formula, space group, method, volume [Å³/atom], measured
LiYCd₂Te₄, No. 156, r²SCAN+rVV10, 33.3, -
Ga4SnSb2Se, I-42m, r²SCAN+rVV10, 27.5, -
half-Heusler NbCoGe, -, r2SCAN, 15.2, -
Ca₂Pb₂ZrTi₃O₁₂, No. 1, r²SCANh, 12.3, -
PbBiNiNbO₆, No. 146, r²SCAN+U, 12.9, -
Na2Ta4O11, R-3c, r²SCAN+U, 12.0, "volume 11.92 Å³/atom (293 K, diffraction)"
Ge₃Te₄S₂, No. 43, r2SCAN, 38.5, -
hafnium zirconate (HfZrO₄), No. 115, HSE06, 11.1, -
AlC2P, P-4m2, r2SCAN, 10.5, -
Sr3TiGeO7, I4mm, r2SCAN, 12.6, -
TlNbO₂F₂, No. 7, r²SCAN+rVV10, 15.2, -
WCl3, P-62m, HSE06+D3, 23.7, -
Ti4NbCN4, P63mc, r2SCAN, 9.8, -
beryllium dichloride (BeCl₂), No. 137, r²SCAN+rVV10, 19.3, BeCl2 (Ibam): volume 22.58 Å³/atom (diffraction)
Fe₄Co₃Ni, No. 229, r2SCAN, 11.4, -
MgCdSb₄, No. 22, r²SCAN+rVV10, 31.1, -
ZnAs2Cl2, R-3m, rev-vdW-DF2, 23.8, -
BeSn₂O₅, No. 63, HSE06, 11.6, -
Ca3WO6, R-3, r²SCAN+U, 13.9, Ca3WO6 (P21/c): volume 12.91 Å³/atom (diffraction)
CdZn₃Se₄, No. 5, r²SCAN+rVV10, 23.8, -
Rb4Cu2HgO4, Pbam, r²SCAN+U, 23.3, -
tungsten monoboride (WB), No. 194, r2SCAN, 11.1, WB (I41/amd): volume 10.27 Å³/atom (diffraction)
CsNa₂Sn₂Cl₇, No. 42, r2SCAN, 30.4, -
MgAg₃, No. 166, r2SCAN, 17.4, MgAg3 (Pm-3m): volume 17.34 Å³/atom (diffraction)